Within r2SCAN, LaAu2Zn2 [I4/mmm] is found to have a lattice constant a of 4.153 Å and a lattice constant c of 12.10 Å. ordered Zr$_{0.5}$Ti$_{0.5}$Pd [P4/mmm, #123] was studied in r2SCAN, where its lattice constant a equals 3.102 Å, its lattice constant c equals 7.078 Å, its density equals 8.583 g/cm³, its mean distance to the nearest neighbour equals 2.741 Å and its shortest distance between two atoms equals 2.657 Å. In3AlN4 [Pmm2] was studied in r2SCAN, where its lattice constant a equals 3.401 Å, its lattice constant b equals 6.873 Å and its lattice constant c equals 4.834 Å. Within r2SCAN, scheelite-type KTcO$_4$ is found to have a lattice constant a of 5.648 Å, a lattice constant c of 12.58 Å, a density of 3.326 g/cm³, a mean distance to the nearest neighbour of 1.889 Å and a shortest distance between two atoms of 1.712 Å. Experiment gives it a = 5.647, c = 12.91 Å. L21 TiCo$_2$Al was studied in r2SCAN, where its lattice constant a equals 5.798 Å. As measured, it has a = 5.848 Å (298 K). the La-Ag-Al compound LaAg$_3$Al [I4mm, #107] was studied in r2SCAN, where its lattice constant a equals 4.414 Å, its lattice constant c equals 11.28 Å, its density equals 7.395 g/cm³, its mean distance to the nearest neighbour equals 2.726 Å and its shortest distance between two atoms equals 2.549 Å. An Al atom occupying an As lattice site (Al$_{As}$) (next to 3 Pd and 6 Zr) in zirconium palladium arsenide (ZrPdAs) [P31m, #157] (site fraction 1/9) was studied in r2SCAN, where its lattice constant a equals 6.745 Å, its lattice constant c equals 3.951 Å, its mean distance from the doped site to its 9 nearest neighbours equals 2.725 Å and its change in volume per atom equals 0.114 %. Within r2SCAN, Ag$_2$CdSnS$_2$Se$_2$ [Fmm2, #42] is found to have a lattice constant a of 8.202 Å, a lattice constant b of 8.416 Å and a lattice constant c of 12.16 Å.